Formula	Space group	Case	experiment	Method	Volume [Å^3/atom]
Hf₆CuTeSe	P-6	-	-	GGA-PBEsol	19.3
HfZr₂CoNi₂Al₃	Amm2	ε_biax = -2% in the (001) plane	-	r²SCAN	15.3
pyrite iridium oxide	-	at 10 gigapascals	IrO2 (P42/mnm) at ambient pressure: volume = 10.68 Å³/atom (diffraction)	GGA-PBEsol	9.3
Ba₂IrCuAl₄	Amm2	ε_biax = -1.2% in the (100) plane	-	PET-OMat-S (machine-learned potential)	23.8
CrOs₃	Pmmn	-	-	HISS	13.0
Ti₂Sn	P6₃/mmc	ε_biax = +1.2% in the (10-10) plane	unstrained Ti2Sn (P63/mmc): volume = 17.81 Å³/atom (diffraction)	HSE	18.2
C₆H₁₈Si₂Po	C2/c	-	-	r2SCAN+D3(BJ)	11.0
W₃Se₄Te₂	P3m1	at 3 gigapascals	-	rev-vdW-DF2	21.5